DFT results

compound; space group; case; measured; functional; remark; volume [Å³/atom]
Ba2AlNbO6; Fm-3m; (111) biaxial strain, ε = -1%; -; r²SCAN; -; 12
MnNiV2O7; C2; -3% uniaxial strain parallel to [001]; -; r²SCAN; not the ground state; 12
TlMnF3; Pm-3m; -; -; MACE-MPA-0 (machine-learned potential); -; 16
HT-TiPtGe; Pnma; (001) biaxial strain, ε = -0.75%; -; r²SCAN; -; 15
Ho2CN2O2; P-3m1; at 5 GPa; -; GGA-PBEsol; -; 13
C7H3F2N; P2_1/m; at 3 GPa; C7H3F2N (P21/m) at ambient pressure: volume 11.80 Å³/atom (172 K, diffraction); r2SCAN+D3(BJ)-ATM; -; 10
CaGaAlSe2TeS; P1; -; -; GGA-PBEsol; -; 26
Cd3Zn3Se5Te; P3m1; (0001) biaxial strain, ε = -0.8%; -; Stillinger-Weber (force field); -; 26
Ag2Mo2O7; P-1; +2% biaxial strain in the (100) plane; unstrained Ag2Mo2O7 (P-1): volume 13.36 Å³/atom (diffraction); HSE; -; 15
Ti3PtS8; R-3m; -; -; PET-MAD-S 1.6+D3(BJ) (machine-learned potential); -; 19
Pd20AgAu3; I4/mmm; -; -; r²SCAN; -; 15
Mg2Hg3S5; I-4m2; -; -; PET-MAD-S 1.6 (machine-learned potential); -; 25
SiTe2; I-42d; at 6 GPa; -; HSE; -; 27
Mg4ZnHgAs4; P3m1; -4.5% uniaxial strain parallel to [0001]; -; LDA; -; 20
OsCl2F6; R-3; -; -; r2SCAN+D3(BJ); doubtful; 17
TaAu2Cu; P4/mmm; -; -; PET-OMat-S (machine-learned potential); -; 16
Mg2Nb2O7; C2/m; -; -; r²SCAN; -; 13
Ta2Ni; I4/mmm; -; Ta2Ni (I4/mcm): volume 15.69 Å³/atom (diffraction); MS0; -; 15
AgCu2SbSe4; I-42m; -; -; r2SCAN+D4; -; 24
TaCo; P4/nmm; -; -; r²SCAN; -; 15
Y4SnSiS2; I-4m2; -; -; GGA-PBEsol; -; 24
beta-NbPt3; -; -; volume 15.35 Å³/atom (diffraction); r²SCAN; -; 16
CaNi5; P6/mmm; -; -; SevenNet-0 (machine-learned potential); -; 14
Mg2C; Fm-3m; -; -; optB86b-vdW; -; 13
SrFeCr2O8; P-3m1; +1% uniaxial strain parallel to [11-20]; -; GGA-PBEsol; -; 14
W2Mo2Se3Te5; P3m1; (0001) biaxial strain, ε = -3%; -; r2SCAN+rVV10; -; 23
Fe5Co4Pd; P4/mmm; -; -; MACE-MPA-0 (machine-learned potential); -; 12
CmSe2; Fm-3m; -; -; PBEsol+U; -; 27
InAlB2N4; I-42m; -; -; GGA-PBEsol; -; 9
ScIn3S6; R3; -; -; PET-MAD-S 1.6 (machine-learned potential); -; 22
Zr2BN; Cmcm; -; -; HSE; -; 13
IrPd8; I4/mmm; -; -; HSE; -; 15